First-principles data

formula	symmetry	case	functional	volume [Å³ per atom]	experiment
Hf₄CN₂	Cmme, #67	pressure: 10 GPa	PET-OMAD-S (machine-learned potential)	12.7	-
CaCoSi₂O₆ pyroxene	-	moments aligned ferromagnetically	PBEsol	11.0	CaCoSi2O6 (C2/c): volume 11.09 Å³/atom (diffraction)
ordered HgS₀.₅Te₀.₅	P3m1, #156	+2% (0001) biaxial strain	Stillinger-Weber (force field)	29.6	-
Al3P2As	P3m1	+1.6% biaxial strain in the (0001) plane	SevenNet-0 (machine-learned potential)	22.1	-
Hf₃Ru₂CoAs₃	Amm2, #38	+0.75% (001) biaxial strain	PBE	16.0	-
ordered In₁.₅Al₁.₅N₂P	P3m1, #156	-	PET-OMAD-S (machine-learned potential)	16.0	-
TaW₂MoSe₈	P3m1, #156	-	GFN1-xTB (tight binding)	19.0	-
NbWO₄	Cmmm, #65	-	PBE	11.7	-